Calculations on Mo3NbS5Se3 (P3m1, #156) with GFN1-xTB (tight binding) yield a DOS near EF (about ±0.4 eV) of 0.319 states/eV per atom. With DFT-r2SCAN, we obtain for Ge6SbSi11W9 (Cm, #8) a DOS near EF (about ±0.4 eV) of 0.159 states/eV per atom. With DFT-PBE, we obtain for a neutral F interstitial (F_i) in CGeSi2 (P-4m2, #115) (32-site supercell) a DOS near EF (about ±0.4 eV) of 0.183 states/eV per atom. With DFT-r2SCAN, we obtain for Co2NiSi6 (P-3m1, #164) a DOS near EF (about ±0.4 eV) of 0.223 states/eV per atom. With DFT-PBE, we obtain for B replacing C (B_C) (next to 5 Al) in Al4C5Hf2 (C2/m, #12) (substitution level 1/15) a DOS near EF (about ±0.4 eV) of 0.202 states/eV per atom. With DFT-PBEsol, we obtain for Pt4NiPd3Si8 (Pm) a DOS near EF (about ±0.4 eV) of 0.264 states/eV per atom and an energy relative to the composition-weighted average of PtNiSi2 and PtPdSi2 in their Pm forms of 2.335 meV/atom. With DFT-PBE, we obtain for IrNi2PtSi4 (Pm, #6) a DOS near EF (about ±0.4 eV) of 0.296 states/eV per atom. Calculations on a neutral Pt vacancy defect (v_Pt) in O4OsPt (Cmmm, #65) (24-site supercell) with DFT-PBE yield a DOS near EF (about ±0.4 eV) of 0.469 states/eV per atom. Calculations on Ni2Sc2Sn (P4/mbm, #127) with DFT-PBEsol yield a DOS near EF (about ±0.4 eV) of 0.663 states/eV per atom. Calculations on Ta replacing Mo (Ta_Mo) in Co2Mo (I41/amd, #141) (biaxial ε∥ = -1.2% on (001), doping level 1/8) with DFT-PBEsol yield a DOS near EF (about ±0.4 eV) of 1.566 states/eV per atom, a spin polarization near the Fermi level of -11.46 %, a total magnetization of the cell of 7.326 μ_B and a largest local magnetic moment (spin contribution) of 0.433 μ_B. With optB88-vdW, we obtain for Hf2S2SeTe (P3m1, #156) a DOS near EF (about ±0.4 eV) of 0.196 states/eV per atom. With DFT (LDA), we obtain for neutral antisite I on the Nb sublattice (I_Nb) (6-fold site) in C2INb3 (P-3m1, #164) (24-site supercell) a DOS near EF (about ±0.4 eV) of 0.512 states/eV per atom. With r²SCAN+rVV10, we obtain for a neutral Ti interstitial in Ti2CSn MAX phase (P63/mmc) (32-atom cell) a DOS near EF (about ±0.4 eV) of 0.503 states/eV per atom. Calculations on a neutral Si vacancy in NbSiC2 (P63mc) (32-atom cell) with optB88-vdW yield a DOS near EF (about ±0.4 eV) of 0.385 states/eV per atom. With DFT-r2SCAN, we obtain for P replacing C (P_C) in ordered Si1.5Ge0.5C (I-4m2, #119) (substitution level 1/10) a DOS near EF (about ±0.4 eV) of 0.177 states/eV per atom. Calculations on Zr replacing Hf (Zr_Hf) (site 2 of 2) in Hf2MoO10W (Cm, #8) (substitution level 1/4) with DFT-r2SCAN (remark: doubtful: the average over energy may be far from the value at the Fermi level itself, and can even change the other way) yield a DOS near EF (about ±0.4 eV) of 0.006 states/eV per atom. Calculations on Sn3Ge5 (R3m) with DFT (LDA) yield a DOS near EF (about ±0.4 eV) of 0.087 states/eV per atom. Calculations on CrN3NbW (P3m1, #156) with DFT-PBE yield a DOS near EF (about ±0.4 eV) of 0.537 states/eV per atom. Calculations on CrP2Se8V (C2, #5) with rVV10 yield a DOS near EF (about ±0.4 eV) of 0.360 states/eV per atom, a spin polarization near the Fermi level of 66.06 % and a largest local magnetic moment (spin contribution) of 2.698 μ_B. Calculations on Cr2MoN4W (P2/m, #10) with DFT-r2SCAN yield a DOS near EF (about ±0.4 eV) of 0.630 states/eV per atom and an energy relative to the composition-weighted average of CrMoN2 and CrWN2 in their P-3m1 forms of -2.579 meV/atom. Experiment gives Co5Y (P6/mmm) an ordered moment of 1.72 μB (for Co, polarized neutron diffraction). With DFT-PBE, we obtain for Co5Y (P6/mmm, #191) a DOS near EF (about ±0.4 eV) of 1.440 states/eV per atom, a spin polarization near the Fermi level of -71.97 % and a largest local magnetic moment (spin contribution) of 1.529 μ_B. With DFT (LDA), we obtain for PdCo3Si8 (Cmmm) a DOS near EF (about ±0.4 eV) of 0.268 states/eV per atom. With WC, we obtain for Co4AgPd3 (R-3m) a DOS near EF (about ±0.4 eV) of 1.168 states/eV per atom, a spin polarization near the Fermi level of -74.41 % and a largest local magnetic moment (spin contribution) of 1.829 μ_B. With DFT (LDA), we obtain for Ga replacing Cd (Ga_Cd) in CdSe2Sn (P4/mmm, #123) (substitution level 1/8) a DOS near EF (about ±0.4 eV) of 0.197 states/eV per atom. With WC, we obtain for B4CoFe2Ni (Pm, #6) a DOS near EF (about ±0.4 eV) of 0.521 states/eV per atom, a spin polarization near the Fermi level of -33.42 % and a largest local magnetic moment (spin contribution) of 0.577 μ_B. With WC, we obtain for a neutral P vacancy defect (v_P) (4-fold site) in beta-P2W (36-site supercell) a DOS near EF (about ±0.4 eV) of 0.329 states/eV per atom. With DFT-PBEsol, we obtain for a neutral Si vacancy defect (v_Si) (next to 3 W and 6 Zr) in SiWZr (P31m, #157) (27-site supercell) a DOS near EF (about ±0.4 eV) of 0.741 states/eV per atom. With DFT (LDA), we obtain for Hf replacing Ta (Hf_Ta) (site 2 of 2) in C4NbTa2Ti (P2/m, #10) (with 25% hafnium) a DOS near EF (about ±0.4 eV) of 0.322 states/eV per atom. Calculations on neutral antisite As on the Zr sublattice (As_Zr) in TiP-type AsZr (P63/mmc, #194) (32-site supercell) with DFT-r2SCAN yield a DOS near EF (about ±0.4 eV) of 0.359 states/eV per atom. Calculations on Cl replacing Se (Cl_Se) (next to 3 Ta) in MoSe4Ta (P-6m2, #187) (substitution level 1/16) with vdW-DF-C09 yield a DOS near EF (about ±0.4 eV) of 0.264 states/eV per atom. With DFT-PBE, we obtain for Cu replacing Ni (Cu_Ni) in CoNiSi4 (R-3m, #166) (substitution level 1/4) a DOS near EF (about ±0.4 eV) of 0.218 states/eV per atom. Calculations on P substituting for C in NbMo2CN2 (P3m1) (1 in 4) with rVV10 yield a DOS near EF (about ±0.4 eV) of 0.356 states/eV per atom.